Simulation summary

Within PBEsol, Pb$_{2}$HfTaO$_{6}$ [P4/mmm] (biaxially strained by -0.5% in the (001) plane) is found to have a V/N of 13.5 Å3/atom.
Within PET-OMat-S (machine-learned potential), CdCoF$_{4}$ [Cmmm] (cell parameters taken from MgCoF$_{4}$) is found to have a min. optical phonon freq. at Γ (imag. as negative) of -142.6 cm⁻¹.
Within revPBE, TiCoSi [P$\bar{6}$2m] is found to have a V/N of 13.2 Å3/atom.
In experiments on CaFCl (P4/nmm), the volume is 17.23 Å³/atom (diffraction). Within r2SCAN, rorisite (CaFCl) [P4/nmm] is found to have a V/N of 17.2 Å3/atom.
ordered Ba$_{0.5}$Ca$_{0.5}$ZrO$_{3}$ [Imm2] (+1.5% [001]/[010] shear strain) was studied in PBEsol, where its ⟨d$_{NN}$⟩ equals 2.168 Å, its minimum first-shell coordination distance d$_{min}$ of Zr equals 2.068 Å and its distance from Zr to its farthest first-shell neighbor equals 2.130 Å.
When CdAl2S4 (I-4) is measured, the highest zone-centre phonon is 447 cm⁻¹ (at room temperature, by Raman scattering, on a single crystal). Within PBEsol, cadmium aluminum sulfide (CdAl$_{2}$S$_{4}$) [Fd$\bar{3}$m] (cell parameters taken from ZnAl$_{2}$S$_{4}$) (remark: without LO-TO splitting) is found to have a highest phonon wavenumber at q = 0 (without LO–TO splitting) of 493 cm⁻¹.
Experimentally, Mn0.50Zn0.50 (alloy, β1, CsCl type, Pm-3m) has an ordered moment of 3.4 μB (for Mn, canted, total Mn moment, neutron diffraction). B2 MnZn was studied in rSCAN, where its electronic DOS in a window of about ±0.4 eV centered on the Fermi energy equals 0.355 states/eV per atom and its maximum local spin moment equals 3.942 μ_B.
Within PBE+D3(BJ), TaMoS$_{2}$Se$_{2}$ [P3m1] (biaxially strained by -1.5% in the (0001) plane) is found to have a length of lattice vector a of 3.237 Å, a c of 24.80 Å, a calculated density of 7.361 g/cm³, a ⟨d$_{NN}$⟩ of 2.478 Å, a minimum first-shell coordination distance d$_{min}$ of S of 2.409 Å and a distance from S to its farthest first-shell neighbor of 2.439 Å.
MgSn$_{3}$Zn$_{2}$O$_{6}$ [Pm] (biaxially strained by -1% in the (001) plane) was studied in PBE+D3(BJ), where its distance from O to its farthest first-shell neighbor equals 2.300 Å and its strain perpendicular to the (001) plane equals 0.696 %.
Within Stillinger-Weber (force field), Hg2Zn5S6Te [R3m] (+1% biaxial strain in the (0001) plane) is found to have a V/N of 22.8 Å3/atom.
A two-dimensional crystal of NbMoS$_{4}$ (isotropic in-plane strain of -2%) was studied in MS2, where its E$_{vac}$ − E$_{F}$ equals 6.13 eV.
PtGeSi [P$\bar{6}$2m] (under an applied pressure of 3 GPa) was studied in PBEsol, where its V/N equals 15.3 Å3/atom.
ordered TiSe$_{0.5}$S$_{0.5}$ [P$\bar{6}$m2] was studied in PBEsol (remark: doubtful: it includes the strain energy of another functional's geometry), where its heat of formation equals -1.37 eV atom⁻¹.
Experiment gives ZrO2 (cubic fluorite, Fm-3m) at ambient pressure a band gap of 5.8 eV (indirect). Within HSE06@PBE, cubic ZrO2 [Fm-3m] (at 4 GPa) is found to have a calculated bandgap of 5.38 eV.
Within r2SCAN, GaAl$_{2}$B$_{2}$N$_{5}$ [R3m] (R3m-type order, 25% pairs of dissimilar atoms) is found to have a calculated bandgap of 3.27 eV.
Within PBEsol, FeNiO$_{2}$ [P4/mmm] is found to have a V/N of 9.3 Å3/atom.
PbCdCl$_{4}$ [P2/m] was studied in PBE, where its directionally averaged hole effective mass (harmonic mean) equals 1.417 m_0.
Ti2V2Si3Ge [Pm] was studied in MACE-MPA-0 (machine-learned potential), where its heat of formation equals -0.55 eV atom⁻¹.
Within PBE, ordered Mg$_{0.25}$Cd$_{0.75}$S [Amm2] is found to have a V/N of 25.3 Å3/atom.
In$_{2}$AlSb$_{3}$ [I$\bar{4}$m2] was studied in r2SCAN, where its bulk elastic modulus equals 49 GPa.
Within PBEsol, NiPd [P$\bar{3}$m1] is found to have a C$_{12}$ of 165.3 GPa, a C$_{13}$ of 152.7 GPa, a C$_{33}$ of 313.8 GPa, a C$_{44}$ of 45.06 GPa, a maximum local spin moment of 0.786 μ_B and a Drude plasma energy ħω_p averaged over directions of 5.850 eV.
Within SevenNet-0 (machine-learned potential), ordered PbHf$_{0.5}$Ti$_{0.5}$O$_{3}$ [P4/mmm] (remark: without LO-TO splitting) is found to have a highest phonon wavenumber at q = 0 (without LO–TO splitting) of 715 cm⁻¹.
Within optB88-vdW, TiSiC2 [P3m1] is found to have a calculated lowest direct band-gap energy E$_{dir}$ of 1.385 eV.
YAl$_{5}$N$_{6}$ [P$\bar{3}$m1] was studied in rSCAN, where its effective mass of electrons equals 0.57 m_0.
MoSeTe [P$\bar{6}$m2] was studied in LDA, where its V/N equals 21.4 Å3/atom.
lithium hexafluorostannate (Li$_{2}$SnF$_{6}$) [P$\bar{3}$1m] was studied in HSE06, where its calculated bandgap equals 7.38 eV.
Within revPBE+D3, a sheet of BiInSe2Te (-1% biaxial strain in its plane) (remark: doubtful: the k-points may have missed a band edge, or a crossing of bands) is found to have an ionization energy of 5.61 eV.
Within PBE, AuCu3-type LaPd$_{3}$ is found to have a G$_{VRH}$ of 45.77 GPa, a Young's modulus E in the Hill approximation of 120.3 GPa, a C$_{11}$ of 161.4 GPa, a C$_{12}$ of 80.86 GPa, a C$_{44}$ of 49.83 GPa and a VRH Poisson's ratio of 0.314.
LaYAl$_{2}$O$_{6}$ [P4/mmm] was studied in LDA, where its bulk elastic modulus equals 226 GPa.
ordered Al$_{0.5}$Ga$_{0.5}$N [P3m1] (uniaxially strained by -1.5% along [1$\bar{1}$00]) was studied in LDA, where its effective mass of electrons equals 0.25 m_0.
A two-dimensional crystal of Sb$_{2}$SeTe$_{2}$ (isotropic in-plane strain of +2.4%) was studied in LDA, where its directionally averaged hole effective mass (harmonic mean) equals 0.514 m_0.
Within LDA, VSnTe4 [P3m1] (spins alternating (0001) planes) is found to have an electronic DOS in a window of about ±0.4 eV centered on the Fermi energy of 0.775 states/eV per atom and a maximum local spin moment of 1.623 μ_B.